PbClF [P31m] by r2SCAN+rVV10 -> atomic volume 20.2 Å³/atom [experiment: PbClF (P4/nmm): volume 20.40 Å³/atom (diffraction)]
NbPd2 [Immm] by r2SCAN -> solar absorption efficiency of a flat surface 40 %, localised surface plasmon Q factor (−ε1/ε2) for 633 nm light 0.00, R at 633 nm 56 %, visible light transmission (VLT) at 10 nm film thickness 20 %, 633 nm reflectivity contrast between light polarizations 11 points, ratio of the second-largest to the largest principal plasma energy 0.86
Li4Cu3AlP4 [P-43m] by r2SCAN -> atomic volume 14.4 Å³/atom
rock-salt barium monoxide by HSE06 -> theoretical Eg^dir 3.30 eV, theoretical density 6.02 g/cm³, signed distance to the hull of all other phases (positive above) -498 meV atom⁻¹ [experiment: smallest direct gap 3.98 eV (NaCl type, single crystal, 2 K, direct gap at X point), density 5.992 g/cm³ (cubic, single crystal, 298 K)]
Mo3Si2 [P4/mbm] by r2SCAN -> solar absorption efficiency of a flat surface 38 %, localised surface plasmon Q factor (−ε1/ε2) for 633 nm light 0.28, R at 633 nm 61 %, 633 nm reflectivity contrast between light polarizations 3 points, ratio of the second-largest to the largest principal plasma energy 1
YbNiSiF [P4/nmm] by r2SCAN -> net magnetization 0.00 μB/atom
Cs2K4HgS3 [R3m], gap: HSE06, wavelength: 589, thickness: 500 by r2SCAN+rVV10 with independent particles and HSE06's gap, where absorption reaches 1 per μm -> photon energy at which the absorption coefficient reaches 1 μm⁻¹ 1.88 eV
SrGaN [P4/nmm] by PBEsol with the coupling to phonons -> Sommerfeld coefficient 1.65 mJ/(mol K²)